DFT results

1. CdSnF6 [P312, trigonal]: vdW-DF2 volume per atom 15.6 A^3/atom; vs lab value: CdSnF6 (R-3): volume = 15.06 Å³/atom (diffraction)
2. ZrS2 [C2/m, monoclinic]: PET-OMAD-S (machine-learned potential) G_Hill 31.83 GPa, E_VRH 79.51 GPa, polycrystalline Poisson's ratio ν (Hill average) 0.249, polycrystalline longitudinal sound velocity 4.944 km s⁻¹, transverse acoustic velocity v_T in polycrystalline form 2.858 km s⁻¹, Debye temperature from elastic constants 336.8 K
3. Pt6Ag2B [Fm-3m, cubic]: PET-MAD-S 1.6 (machine-learned potential) (remark: without LO-TO splitting) maximum zone-center phonon frequency (no LO-TO splitting) 570 1/cm
4. In2AlGa3N6 [P1, triclinic]: PBE0 calculated band gap 2.95 eV
5. linzhiite (FeSi2), -1.6% (001) biaxial strain: DFT (PBEsol) volume per atom 11.9 A^3/atom; vs lab value: unstrained FeSi2 (P4/mmm): volume = 12.47 Å³/atom (diffraction)
6. Sc6WO12 [R-3, rhombohedral]: r²SCAN+rVV10 E_form -3.63 eV per atom; vs lab value: formation enthalpy = -6577.2 kJ/mol, or -3.5878 eV/atom
7. Ti4AlSn [C2/m, monoclinic]: hybrid DFT (HSE06) volume per atom 17.3 A^3/atom
8. Pb2CaMoO6 [C2/m, monoclinic]: optB86b-vdW calculated band gap 1.40 eV
9. HfNbAs [P4/nmm]: DFT (PBEsol) volume per atom 17.6 A^3/atom
10. PdNiCuGa [I-4m2]: DFT (PBEsol) orientation-averaged ρλ product 9.746 10⁻¹⁶ Ω m², basal-plane ρλ 13.21 10⁻¹⁶ Ω m², c-axis resistivity–mean free path product 6.392 10⁻¹⁶ Ω m², polycrystalline Poisson's ratio ν (Hill average) 0.348, polycrystalline longitudinal sound velocity 5.208 km s⁻¹, transverse acoustic velocity v_T in polycrystalline form 2.516 km s⁻¹
11. Pb2Ge3 [C2/m, monoclinic]: hybrid DFT (HSE06) (remark: doubtful: it includes the strain energy of another functional's geometry) E_form 0.22 eV per atom
12. SnPbSi2O8 [Cmm2]: DFT (r2SCAN) (remark: without LO-TO splitting) maximum zone-center phonon frequency (no LO-TO splitting) 844 1/cm